Compound, Symmetry, Case, Theory, Remark, Result, expt.
(001)-oriented SnSi₂O₆ surface, No. 15, thickness t = 5.1 Å, DFT-PBEsol, -, electron affinity (EA) 5.15 eV, -
sodium oxide NaO, No. 189, -, DFT-PBEsol, -, length of lattice vector a 6.201 Å; lattice parameter c 4.437 Å; density 2.629 g/cm3; avg. NN distance rNN 1.940 Å; average distance from O to the nearest atom 1.527 Å, "a = 6.208, c = 4.46 Å (diffraction), density = 2.61 g/cm³"
mercury zinc oxide HgZnO₂, No. 160, "neutral mercury vacancy, 28-atom simulation cell", DFT-PBEsol, -, calculated energy separation between the highest filled and lowest empty states 0.000 eV, -
face-centered cubic Cd, -, -, rSCAN, -, density of electronic states g(E) within roughly 0.4 eV on either side of the Fermi level 0.362 states/eV per atom; elastic stiffness constant C11 74.65 GPa; elastic stiffness constant C12 40.68 GPa; elastic stiffness constant C44 -5.39 GPa, -
zinc-blende ZnS, F-43m, "Se substituting for S, 1 in 16", DFT-PBEsol, -, calculated largest spacing between adjacent energy levels near the Fermi level 2.013 eV; calculated energy separation between the highest filled and lowest empty states 2.013 eV, "undoped ZnS (cubic, F-43m): band gap = 3.8 eV (single crystal)"
(0001)-oriented omega-phase Zr surface, -, thickness t = 14.5 Å, AM05, doubtful: it includes the strain energy of another functional's geometry, E_surf 2.33 J/m2, "Zr (α (hcp), P63/mmc): mean surface energy = 1.9 J/m²"
NbHfTe4, P-6m2, "neutral Hf-on-Nb antisite, 24-atom cell", rev-vdW-DF2, -, density of electronic states g(E) within roughly 0.4 eV on either side of the Fermi level 0.603 states/eV per atom, -
Bi₂Sb₆SeSTe₁₀, No. 6, -, r²SCAN+D3(BJ), doubtful: it includes the strain energy of another functional's geometry, ΔHf -0.19 eV/atom, -
(100)-oriented intermetallic InBi surface, No. 129, thickness t = 7.4 Å, DFT-PBE, -, E_surf 0.37 J/m2, -
Sc2CSe, R-3m, "(11-20) surface, 3.5 Å film", DFT-PBEsol, -, calculated band-gap energy 1.51 eV, -
indium aluminum phosphide In₂AlP₃, No. 156, "(11-20)-oriented surface, thickness t = 4.1 Å", DFT-PBE, -, ionization potential (IP) 5.64 eV, -
palladium nickel silicide PdNiSi₂, No. 26, -, DFT-PBEsol, -, length of lattice vector a 3.373 Å; b 5.842 Å; lattice parameter c 5.348 Å; density 6.975 g/cm3; avg. NN distance rNN 2.325 Å; shortest interatomic distance 2.302 Å, -
SnPbSi4C5Ge, Cm, -, DFT-r2SCAN, -, avg. distance from Sn to its 4 NNs 2.229 Å; avg. distance from Pb to its 4 NNs 2.315 Å, -
B₃P₂N, -, ultrathin sheet, DFT-PBE, -, electron affinity (EA) 3.59 eV, -
FePdSi4, R-3m, -, SevenNet-l3i5 (machine-learned potential), -, shear modulus (VRH average) 17.39 GPa; polycrystalline Young's modulus (Hill) 50.08 GPa; elastic stiffness constant C11 157.9 GPa; elastic stiffness constant C12 136.4 GPa; elastic stiffness constant C13 119.2 GPa; elastic stiffness constant C33 179.1 GPa, -
1T-HfS2, P-3m1, "sheet, 1 layer", GLLB-SC, -, directionally averaged hole effective mass (harmonic mean) 0.297 m0, -